Computed values

[DD-RSH-CAM] KNaLi2S2 (space group P4mm): calculated smallest direct gap = 4.662 eV
[r²SCAN+SOC] Sc3MgAg2 (space group P4/mmm, no. 123): density of states within about 0.2 eV of the Fermi level = 0.810 states/eV per atom
[GGA-PBEsol] HfOsP (space group P-62m): volume = 14.8 Å³ per atom
[HSE] Al6PAs2Sb3 (space group P3m1, no. 156), +1.5% (0001) biaxial strain, out-of-plane dimension fixed: calculated band gap = 0.91 eV
[GGA-PBEsol] LiIrTe2 (space group P-3m1, no. 164) (remark: without LO-TO splitting): highest zone-center phonon frequency = 312 cm⁻¹
[PET-MAD-S 1.6+D3(BJ) (machine-learned potential)] KAgF2 (space group R-3m): volume = 20.5 Å³ per atom
[PET-OMat-S (machine-learned potential)] Hf2CrN (space group Immm), on the lattice of Hf2TiN: lowest optical phonon at the zone centre (negative if imaginary) = 94.02 cm⁻¹
[MS-B86bl] TiPtCuAl (space group F-43m): calculated band gap = 0.00 eV
[PET-OMAD-S (machine-learned potential)] Ca3BiBrCl2 (space group P4/mmm, no. 123): shear modulus (Hill average) = 20.67 GPa, Young's modulus (Hill average) = 51.39 GPa, elastic constant C11 = 77.45 GPa, elastic constant C12 = 9.97 GPa, elastic constant C13 = 10.93 GPa, elastic constant C33 = 81.52 GPa
[mBJ] MgLi2SiTe4 (space group I-42m, no. 121): mean electron effective mass = 0.47 electron masses
[r²SCAN] MgMn2Se2Te (space group Imm2, no. 44) (remark: not the ground state; without LO-TO splitting): highest zone-center phonon frequency = 271 cm⁻¹
[vdW-DF3-opt1] TaCu2In (space group Fm-3m), +2% biaxial strain in the (110) plane: calculated band gap = 0.00 eV
[GGA-PBEsol] Ta2W2Mo (space group I4mm), +3% uniaxial strain along [100]: lowest optical phonon at the zone centre (negative if imaginary) = 94.24 cm⁻¹
[PET-OMat-S (machine-learned potential)] W3Si4 (space group I4/mmm), +1.12% shear strain between [110] and [001]: energy relative to the unstrained cell = 0.999 meV/atom, shear stress = 2.081 GPa
[PET-OMAD-S (machine-learned potential)] Y2PtAu (space group Amm2, no. 38) (remark: without LO-TO splitting): highest zone-center phonon frequency = 177 cm⁻¹
[GGA-PBEsol] Rb4HgSb2 (space group R-3m, no. 166) (remark: doubtful): mean electronic relative permittivity = 5.529, long-wavelength refractive index (mean over directions) = 2.351
[r²SCAN] Ca2ZnGa3Al4 (space group P-4m2, no. 115): formation energy = -0.37 eV per atom
[HISS] SrCaY2Au4Zn4 (space group C2/m), +2.4% biaxial strain in the (001) plane, other dimensions held: energy relative to the unstrained cell = 10.88 meV/atom, mean in-plane stress, positive in tension = 3.033 GPa
[r²SCAN+D3(BJ)-ATM+SOC] ordered ZnS0.4Se0.6 (space group Imm2, no. 44), -2.4% uniaxial deformation along [010]: calculated smallest direct gap = 2.031 eV [observed: ZnS0.4Se0.6 (alloy, F-43m): band gap 2.83 eV (film, optical transmittance)]
[BEEF-vdW] L12 PtNi3 (space group Pm-3m, no. 221): density of states within about 0.4 eV of the Fermi level = 1.492 states/eV per atom, spin polarisation near the Fermi level = -60.90 %, largest spin moment on one atom = 0.728 μB
[r²SCAN] Li4CuNBrCl (space group Imm2, no. 44), ε_biax = -0.5% in the (010) plane: lowest optical phonon at the zone centre (negative if imaginary) = 88.32 cm⁻¹, mean electronic relative permittivity = 4.109, long-wavelength refractive index (mean over directions) = 2.027
[r²SCAN] BaZnAgGe2 (space group I-4m2, no. 119): calculated band gap = 0.00 eV
[HSE06+D3(BJ)] IF3 (space group Cmc21) (remark: doubtful: the cell's symmetry or starting geometry may have kept it from a lower structure): volume = 18.1 Å³ per atom
[SevenNet-l3i5 (machine-learned potential)] VPd3 (space group Pm-3m): lowest optical phonon at the zone centre (negative if imaginary) = 59.36 cm⁻¹
[GGA-PBEsol] lanthanum orthoniobate (LaNbO4) (space group I4_1/a, no. 88), -3% uniaxial deformation along [001]: static dielectric constant = 18.9 [observed: unstrained LaNbO4 (C2/c): static permittivity 19.3 (ceramic, at microwave frequency)]
[WC] Co2Si (space group Fm-3m), -1% biaxial strain in the (001) plane: calculated band gap = 0.00 eV [observed: unstrained Co2Si (Pnma): band gap 0 eV (metallic, no gap)]
[r²SCAN+rVV10] Co4P4Se3S (space group R3, no. 146): hole mass (harmonic mean over directions) = 0.436 m_e, energy of mixing from CoPS and CoPSe in the P213 structure = 10.79 meV/atom
[MS1] HfNbSi2As2 (space group P4mm, no. 99): formation energy = -0.61 eV per atom
[vdW-DF2] Sr2Sc2Si2PN5 (space group P1, no. 1) (remark: doubtful: it includes the strain energy of another functional's geometry): formation energy = -1.42 eV per atom
[GGA-PBEsol] Sr2TiNbO6 (space group I4/m, no. 87), +3% [110] uniaxial strain, lateral dimensions fixed: density of states within about 0.2 eV of the Fermi level = 0.218 states/eV per atom, energy relative to the unstrained cell = 10.48 meV/atom, uniaxial stress, positive in tension = 8.663 GPa
[HLE16] Al5P3Se3 (space group Pmm2, no. 25): mean electronic relative permittivity = 5.717, long-wavelength refractive index (mean over directions) = 2.391
[PET-MAD-S 1.6 (machine-learned potential)] CaCu2InS4 (space group I-42m, no. 121): elastic constant C44 = 15.28 GPa, Poisson's ratio (Hill average) = 0.372, longitudinal speed of sound in a polycrystal = 4.365 km/s, transverse speed of sound in a polycrystal = 1.968 km/s, elastic Debye temperature = 242.3 K